First-principles data

HISS run on Al₄In₃P₇ (#160), +3.6% [11̄00] uniaxial strain finished: theoretical band gap = 2.09 eV
rVV10 run on Al3As3Si3Se2S (P31m) finished: hole mass (harmonic mean over directions) = 0.310 m_e, shear modulus (Hill average) = 19.63 GPa, Young's modulus (Hill average) = 49.42 GPa, highest zone-centre vibration of the computed cell = 479.2 cm⁻¹, energy of mixing from AlAsSiS and AlAsSiSe in the P3m1 structure = -1.814 meV/atom, Poisson's ratio (Hill average) = 0.259
OFR2 run on Ni7Cu (Fm-3m), on the lattice of Ni7Ag finished: density of states within about 0.2 eV of the Fermi level = 1.326 states/eV per atom, spin polarisation near the Fermi level = -74.18 %, largest spin moment on one atom = 0.634 μB
GGA-PBEsol run on Cu₄PtTa (#216) finished: Poisson's ratio (Hill average) = 0.305, longitudinal speed of sound in a polycrystal = 5.075 km/s, transverse speed of sound in a polycrystal = 2.687 km/s, elastic Debye temperature = 384.1 K
GGA-PBEsol run on L10 AuCu (P4/mmm), -0.8% uniaxial strain along [001] finished: volume = 14.2 Å³ per atom [lab value: unstrained AuCu (P4/mmm): volume = 14.39 Å³/atom (diffraction)]
HSE06 hybrid DFT run on Ga₂AgNaTe₄ (#82), -2.25% isotropic strain within the (001) plane (remark: without LO-TO splitting) finished: top optical phonon = 207 cm⁻¹
PET-OMAD-S (machine-learned potential) run on Al₆PdGe₂ (#189) finished: volume = 16.7 Å³ per atom
GGA-PBEsol run on TaSnSe2 (P-6m2), -0.75% uniaxial strain along [1-100] (remark: without LO-TO splitting) finished: top optical phonon = 283 cm⁻¹
SCAN+rVV10 run on PtSnTiSe₆ (#156), +3.6% isotropic strain within the (0001) plane finished: density of states within about 0.2 eV of the Fermi level = 0.235 states/eV per atom, energy relative to the unstrained cell = 25.89 meV/atom, mean in-plane stress, positive in tension = 4.805 GPa
GGA-PBEsol run on Zr₂NaAsTe₂ (#166) finished: lowest optical phonon at the zone centre (negative if imaginary) = 78.14 cm⁻¹
PET-OMat-S (machine-learned potential) run on MnK₂I₅Br (#107) finished: lowest optical phonon at the zone centre (negative if imaginary) = -27.78 cm⁻¹
r2SCAN meta-GGA run on Al₂Ru₃W (#123), -1% isotropic strain within the (100) plane finished: density of states within about 0.2 eV of the Fermi level = 0.468 states/eV per atom, mean in-plane stress, positive in tension = -3.893 GPa
r2SCAN meta-GGA run on MoSi₃C₄ (#8) finished: volume = 11.0 Å³ per atom
r2SCAN meta-GGA run on Zn₃CdS₄ (#115) finished: lowest optical phonon at the zone centre (negative if imaginary) = 55.61 cm⁻¹, mean lattice thermal conductivity at 300 K = 12.71 W/(m K), lattice thermal conductivity across the c axis at 300 K = 14.11 W/(m K), mean lattice thermal conductivity at 300 K with a single isotope of each element = 13.51 W/(m K)
PET-MAD-S 1.6 (machine-learned potential) run on BaP₂O₆ (#162) finished: lowest optical phonon at the zone centre (negative if imaginary) = 134.8 cm⁻¹
rSCAN run on Zn₂PtLa (#160) finished: density of states within about 0.2 eV of the Fermi level = 0.597 states/eV per atom, mean Fermi velocity = 4.553 10⁵ m/s
MACE-MPA-0 (machine-learned potential) run on Mg₂SrAs₂O₈ (#148) finished: shear modulus (Hill average) = 41.36 GPa, Young's modulus (Hill average) = 101.0 GPa, elastic constant C11 = 176.3 GPa, elastic constant C12 = 66.76 GPa, elastic constant C13 = 27.78 GPa, elastic constant C33 = 54.26 GPa
HISS run on Ru₂NbZr (#225) finished: theoretical band gap = 0.00 eV
r2SCAN meta-GGA run on MnSnF6 (R-3) (remark: not the ground state; without LO-TO splitting) finished: top optical phonon = 589 cm⁻¹
HSE06 hybrid DFT run on B2 RhMn (remark: not the ground state) finished: net moment = 0.00 μB per atom
r2SCAN meta-GGA run on ZrNbN2 (Pmma) finished: electron-phonon coupling constant λ = 0.552, electrons' mean free path at 300 K = 4.141 nm
r2SCAN+rVV10 run on Ga₂Fe₂S₅ (#164) (remark: not the ground state) finished: largest spin moment on one atom = 3.562 μB
MACE-MPA-0 (machine-learned potential) run on PbAg₂SiTe₄ (#121) finished: elastic constant C44 = 8.50 GPa, Poisson's ratio (Hill average) = 0.394, longitudinal speed of sound in a polycrystal = 2.615 km/s, transverse speed of sound in a polycrystal = 1.095 km/s, elastic Debye temperature = 113.0 K
rigid-ion Morse (force field) run on SnMgO₃ (#63) finished: volume = 11.0 Å³ per atom